Simulation summary

MS-PBEl gives V<sub>2</sub>Al<sub>5</sub>Fe (Cmmm) (external pressure of 10 GPa) a net magnetic moment of 0.62 μB/atom. DFT-r2SCAN gives W2Mo (Cmcm) (+2.4% biaxial strain in the (001) plane) a longest distance from Mo to its first shell of neighbours of 2.808 Å and a strain normal to the (001) plane of -2.008 %. MACE-MPA-0 (machine-learned potential) gives CrPt<sub>6</sub>Bi (P4/mmm) a lowest optical phonon at the zone centre (negative if imaginary) of 45.56 cm⁻¹. HSE03 predicts that SnSe<sub>2</sub> (R-3m) (+3% uniaxial deformation along [11-20], cell otherwise fixed) has a calculated smallest direct gap of 1.217 eV. As measured, unstrained SnSe2 (P-3m1) has a smallest direct gap of 1.62 eV (optical measurement).